Within HSE06, tetragonal diindium pentatelluride (I4/m) is found to have a volume per atom of 36.0 A^3/atom. When In2Te5 (C2/c) is measured, the volume is 35.19 Å³/atom (diffraction).
Within GGA-PBEsol, orthorhombic VTi₃C₄ (Cmmm) is found to have a volume per atom of 9.6 A^3/atom.
Within SevenNet-0 (machine-learned potential), hexagonal Ir₂PbGe (P6̄m2) is found to have a volume per atom of 18.8 A^3/atom.
monoclinic Cs₂PbBr₄ (C2/m) (biaxially strained by -2% in the (010) plane) was studied in r²SCAN, where its volume per atom equals 39.5 A^3/atom.
tetragonal LiZnAsO₄ (I4̄) was studied in HSE06, where its volume per atom equals 13.0 A^3/atom.
Within r²SCAN, tetragonal Sr₂AgO₄ (I4/mmm) is found to have a volume per atom of 14.5 A^3/atom.
cubic NaSrAlH₆ (F4̄3m) was studied in r²SCAN, where its volume per atom equals 11.2 A^3/atom.
rhombohedral ScBiSbInO₆ (R3) was studied in SevenNet-0 (machine-learned potential), where its volume per atom equals 15.0 A^3/atom.
tetragonal Li₃AgBr₂ (I4/mmm) was studied in HSE06, where its volume per atom equals 21.0 A^3/atom.
Within r²SCAN, rhombohedral B₅N₂P₂Sb (R3m) is found to have a volume per atom of 10.6 A^3/atom.
Within r²SCAN, trigonal Pb₂SnSTe₂ (P3m1) (at 3 GPa) is found to have a volume per atom of 29.4 A^3/atom.
Within LDA, tetragonal LaYV₂O₈ (I4̄m2) is found to have a volume per atom of 13.6 A^3/atom.